| Formula | Symmetry | Case | Method | Remark | Result | lab value |
|---|---|---|---|---|---|---|
| β-manganese(IV) oxide | #136 | ε_[001] = -1%, uniaxial | MACE-MPA-0 (machine-learned potential) | - | elastic strain energy 0.890 meV per atom; axial stress under uniaxial loading (tensile positive) -2.946 GPa | - |
| trigonal ordered MoS₁.₅Se₀.₅ | #156 | under +2.4% shear between [11-20] and [0001] | DFT (LDA) | - | harmonic average of the effective mass of holes over crystal directions 0.795 m_0; elastic strain energy 0.646 meV per atom; shear component of the stress tensor 0.483 GPa | - |
| tetragonal Pb₂LiCsCl₆ | #123 | under 3 GPa pressure | HSE06@PBE | - | theoretical minimum vertical band gap 2.793 eV | - |
| tetragonal Cu₂AgPd | #123 | - | SevenNet-0 (machine-learned potential) | - | average volume per atom 14.3 Å^3/atom | - |
| rock-salt vanadium mononitride | #225 | - | DFT-PBEsol | - | Poisson's ratio from the Hill-averaged bulk and shear moduli 0.280; longitudinal sound velocity v_l (polycrystalline) 9.564 km s⁻¹; transverse wave speed c_T in a polycrystalline solid 5.291 km s⁻¹; Debye temperature (elastic) 861.2 K | Debye temperature = 420 K (calorimetric); VN (Fm-3m): Poisson's ratio = 0.256 (film, VRH average of measured elastic constants) |
| H2ZnSiO4 | Pm | - | DFT-PBE | - | theoretical bandgap 3.37 eV | - |
| tetragonal tin(IV) sulfide | #122 | - | PBE+D3(BJ) | - | frequency of the lowest Γ-point optical mode (negative values denote imaginary frequencies) 67.61 cm^-1 | - |
| rhombohedral ordered Mg₀.₂₅Zn₀.₇₅O | #160 | - | DFT-PBE | - | E_form -1.67 eV atom⁻¹ | - |
| rhombohedral ordered AlP₀.₅As₀.₅ | #160 | ε_biax = -0.5% in the (0001) plane | PET-MAD-S 1.6 (machine-learned potential) | - | average volume per atom 21.5 Å^3/atom | - |
| cubic HfGe | #216 | - | rev-vdW-DF2 | - | average volume per atom 28.2 Å^3/atom | - |
| rhombohedral ordered InP₀.₅Sb₀.₅ | #160 | under 8 GPa pressure | DFT-PBEsol | - | cell parameter a 4.193 Å; cell length c 20.77 Å; mass per unit volume 6.023 g/cm³; mean nearest-neighbour distance 2.520 Å; shortest center-to-vertex distance in the In coordination polyhedron 2.455 Å; maximum distance from In to its first-shell neighbors 2.698 Å | - |
| rhombohedral ZrAl₂SrO₆ | #155 | - | DFT-PBE | doubtful | harmonic average of the effective mass of holes over crystal directions 1.976 m_0 | - |
| cubic GaAlMn₆C₂ | #225 | spin-restricted | DFT-r2SCAN | doubtful: it includes the strain energy of another functional's geometry | total energy relative to the ferromagnetically initialized calculation 519.0 meV per Mn atom | - |
| trigonal CuCo₅ | #164 | ε_biax = +1.6% in the (0001) plane | RPBE | - | magnetic moment per atom 1.39 Bohr magnetons per atom | - |
| tetragonal NbCs₃O₈ | #121 | - | DFT-r2SCAN | without LO-TO splitting | highest-frequency Γ mode without LO–TO splitting 908 cm^-1 | highest zone-centre phonon = 835 cm⁻¹ (powder, room-temperature Raman) |
| rhombohedral ordered CdSe₀.₅Te₀.₅ | #160 | ε_biax = +2% in the (0001) plane | DFT-PBE | without LO-TO splitting | highest-frequency Γ mode without LO–TO splitting 161 cm^-1 | - |
| orthorhombic ordered Ge₀.₅Si₀.₅O₂ | #65 | ε_biax = +3% in the (001) plane | DFT-PBE | - | average volume per atom 9.3 Å^3/atom | - |
| beta-nickel diarsenate | - | - | PBE+U | - | cell parameter a 6.457 Å; unit-cell edge length b 8.683 Å; cell length c 4.827 Å; conventional-cell β 101.6 ° | - |
| Cs2YAgCl6 | P4/mmm | P4/mmm order with 33% unlike pairs | optB88-vdW | doubtful: it includes the strain energy of another functional's geometry | total energy with respect to the Fm-3m-ordered phase 60.90 meV per atom | - |
| orthorhombic ordered Hf₀.₅Ti₀.₅O₂ | #47 | ε_[010] = +1.5%, uniaxial | rSCAN | - | theoretical minimum vertical band gap 2.260 eV | - |
| Zn3InAlO6 | R3m | - | DFT-PBEsol | - | theoretical minimum vertical band gap 1.289 eV | - |
| pyrochlore lanthanum dititanate | - | ε_biax = +3% in the (001) plane | DFT-r2SCAN | - | m_e* 0.94 m_0 | - |
| rock-salt TiN | Fm-3m | - | DFT-r2SCAN | without LO-TO splitting | highest-frequency Γ mode without LO–TO splitting 520 cm^-1 | - |
| HfTi4N5 | R-3m | -2% biaxial strain in the (0001) plane | DFT-PBEsol | - | (0001) out-of-plane strain 1.593 % | - |
| orthorhombic Si₄C₃Ge | #38 | - | DFT-r2SCAN | - | average volume per atom 12.6 Å^3/atom | - |
| orthorhombic Rh₈Mn₅C₄ | #38 | - | DFT-PBE | - | E_form 0.26 eV atom⁻¹ | - |
| tetragonal ordered GaP₀.₅Sb₀.₅ | #115 | ε_biax = +3% in the (001) plane | HSEsol | - | theoretical bandgap 0.68 eV | - |
| ordered GaSe₀.₂₅S₀.₇₅ | - | nanosheet, uniaxially strained in-plane by -0.8%, normal to a shortest lattice vector | DFT (LDA) | - | m_e* 0.23 m_0 | - |
| orthorhombic ordered In₀.₅Al₀.₅As | #31 | - | DFT-PBE | - | harmonic average of the effective mass of holes over crystal directions 0.084 m_0 | - |
| TiMo3S8 | P-6m2 | - | rVV10 | without LO-TO splitting | highest-frequency Γ mode without LO–TO splitting 436 cm^-1 | - |
| trigonal Al₆Zr₁₀O | #162 | (11-20) in-plane biaxial strain of -3.6%, no out-of-plane cell relaxation | DFT-r2SCAN | - | average DOS within approximately ±0.4 eV of the Fermi level 0.730 states/eV per atom | - |
| monoclinic cadmium metastannate | #12 | - | MACE-MPA-0 (machine-learned potential) | - | E_form -1.51 eV atom⁻¹ | - |